Computed values

| Formula | Symmetry | Theory | Result | observed |
|---|---|---|---|---|
| PuRh | No. 63 | DFT (r2SCAN) | volume 21.3 Å³ per atom | - |
| orthorhombic OsB2 | Pmmn | r2SCAN+rVV10 | volume 9.1 Å³ per atom | volume 9.18 Å³/atom (diffraction) |
| La2CoGaO6 | R-3 | r2SCAN+U | net moment 0.00 μB per atom | - |
| Th3N3H2 | No. 160 | r2SCAN+rVV10 | net moment 0.10 μB per atom | - |
| YHSe | No. 187 | r2SCAN+rVV10 | volume 16.5 Å³ per atom | - |
| Cu6ZnGa | No. 225 | DFT (r2SCAN) | density 8.93 g/cm³; energy above competing phases 2 meV/atom; cohesive energy 3.54 eV/atom; states at Fermi level 0.32 per eV per atom | - |
| CsInSiF6 | No. 216 | DFT (r2SCAN) | energy of formation -3.08 eV per atom | - |
| RbLiO | No. 129 | r2SCAN+rVV10 | volume 14.9 Å³ per atom | RbLiO (Pnma): volume 17.11 Å³/atom (diffraction) |